Computed values

Crystal  Space group  Case  measured  Method  Remark  Result
tantalum monophosphide (TaP)  P-6m2  lattice parameters set to MoP values  -  DFT-PBEsol  -  density of states within about 0.2 eV of the Fermi level 0.153 states/eV per atom; mean Fermi velocity 4.609 10⁵ m/s
Mg2Co3Ni3C2  P-4m2  -  -  DFT-PBEsol  -  density of states within about 0.2 eV of the Fermi level 0.551 states/eV per atom
α-Bi2Pd  C2/m  relaxed from P-1  -  r²SCAN+rVV10  -  density of states within about 0.2 eV of the Fermi level 0.354 states/eV per atom
C1b AuMnSb  -  -  ordered moment 4.2 μB (for Mn)  DFT-PBEsol  not the ground state  density of states within about 0.2 eV of the Fermi level 0.469 states/eV per atom; mean Fermi velocity 4.544 10⁵ m/s; spin polarisation near the Fermi level -33.83 %; largest spin moment on one atom 4.125 μB